| Crystal | Symmetry | Case | experiment | Theory | Remark | Result |
|---|---|---|---|---|---|---|
| orthorhombic CuGa₂Pd₃ | Ibam, #72 | (010)-oriented surface, film thickness 13.1 Å | - | hybrid DFT (HSE06) | doubtful: it includes the strain energy of another functional's geometry | specific surface energy 1.11 J/m² |
| GaMg₃ | - | slab cut parallel to the (111) plane, t ≈ 12 Å, outermost Ga atoms replaced with Sn | - | MVS | - | calculated E_gap 0.00 eV |
| triclinic AsIn₂Na₂P | P1̄, #2 | - | - | SevenNet-l3i5 (machine-learned potential) | - | cell volume per atom 27.1 Å^3/atom |
| tetragonal CuPd₈ | I4/mmm, #139 | (110)-oriented surface, film thickness 5.8 Å | - | DFT (PBEsol) | - | calculated E_gap 0.00 eV |
| AgCuSnTe3 | P21/m | (010) surface, 6.4 Å film | - | DFT (r2SCAN) | - | ionization energy 5.00 eV |
| Heusler TiCo2Al | Fm-3m | - | ordered moment 0.35 μB (for Co) | PBEsol+SOC | - | average DOS within approximately ±0.4 eV of the Fermi level 0.592 states/eV per atom; maximum local spin moment 0.552 Bohr magnetons; magnitude of the largest atomic orbital magnetic moment 0.013 Bohr magnetons |
| orthorhombic IrSiTi | Pnma, #62 | neutral silicon vacancy, 24-atom supercell, referenced to the pure elements | - | DFT (LDA) | doubtful: it includes the strain energy of another functional's geometry | formation energy 4.11 eV |
| monoclinic CoCu₂ | P2/m, #10 | - | - | SevenNet-0 (machine-learned potential) | - | shear modulus (VRH average) 44.03 GPa; Young's modulus (Voigt–Reuss–Hill average) 120.9 GPa; Poisson's ratio (Hill) 0.373; longitudinal sound speed in the polycrystalline material 4.932 km/s; transverse sound velocity vt of the polycrystalline aggregate 2.222 km/s; θD from the mean sound velocity 330.1 K |